Hf1 O4 Ti1 in I41md, No. 109 by optB86b-vdW (remark: doubtful: it includes the strain energy of another functional's geometry) -> formation energy -3.50 eV/atom; vs lab value: Hf1 O4 Ti1 (orthorhombic alpha-PbO2 type, disordered, Pbcn): formation enthalpy = -2034 kJ/mol (powder, 298 K, oxide-melt solution calorimetry with tabulated oxide enthalpies)
NbWO4 in P-6m2, +1.5% biaxial strain in the (0001) plane by PBE+D3(BJ) -> density of states within about 0.2 eV of the Fermi level 0.426 states/eV per atom, mean in-plane stress, positive in tension 8.774 GPa